compound	space group	system	method	remark	result	measured
cubic YRh2	Fd-3m	-	revTPSS	-	heat of formation -0.69 eV per atom	formation enthalpy -0.678 eV per atom (by direct-synthesis calorimetry)
ZnMn2O4	I41/amd	-	PBEsol	-	highest Γ phonon frequency (with NAC) 672 1/cm	-
CdTe	-	-	HSE06+D3	-	computed min. direct gap 1.69 eV	band gap 1.44 eV (cubic, direct)
hexagonal Gd5Si3	P63/mcm	-	AM05	-	heat of formation -0.70 eV per atom	-
fluorite-type AuGa2	-	-	LDA	-	heat of formation -0.26 eV per atom	-
ErFeO3	Pnma	-	PBE+D3	4f moments left out	m_spin(Fe) 3.50 μ_B	ordered moment 4.62 μB (for Fe, 43 K, neutron powder diffraction)
wurtzite-derived ZnSiN2	-	-	r2SCAN	-	E_coh 4.88 eV per atom	-
hexagonal LaOs2	P63/mmc	-	r2SCAN	-	magnetic moment 0.00 μB/atom	-
ZnTe	-	-	AM05	-	orientation-averaged shear modulus G 24.7 GPa; isotropic Young's modulus 63.1 GPa; Poisson coefficient ν in the isotropic approximation 0.277; elastic constant C11 68.7 GPa; elastic constant C12 36.4 GPa; elastic constant C13 36.4 GPa	shear modulus 23.5 GPa, Young's modulus 61 GPa (literature aggregate value), Poisson's ratio 0.31, C11 71.34 GPa (cubic, single crystal, 298 K), C12 40.7 GPa (300 K)
Magnéli phase V5O9	-	-	vdW-DF-cx	-	magnetic moment 0.50 μB/atom	-
gamma'-MoC	P63/mmc	-	B3LYP	-	bulk modulus B0 342 GPa	-
CdI2-type HfTe2	-	-	r²SCAN0	-	heat of formation -1.12 eV per atom	-
InAs	-	-	PBE0	-	heat of formation -0.37 eV per atom	formation enthalpy -58.6 kJ/mol (298 K)
SiS2-type BeCl2	-	-	r²SCAN+D4	-	volume per atom 22.3 Å³ per atom	volume 22.58 Å³/atom (diffraction)
villiaumite (NaF)	-	on the r2SCAN structure	HSE06	on the structure from r²SCAN	electronic contribution to the dielectric constant 1.78	electronic permittivity 1.74 (rocksalt, long-wavelength electronic)
Sr-åkermanite (Sr2MgSi2O7)	P-421m	-	HSEsol	-	heat of formation -3.18 eV per atom	formation enthalpy -921.74 kcal/mol (298 K)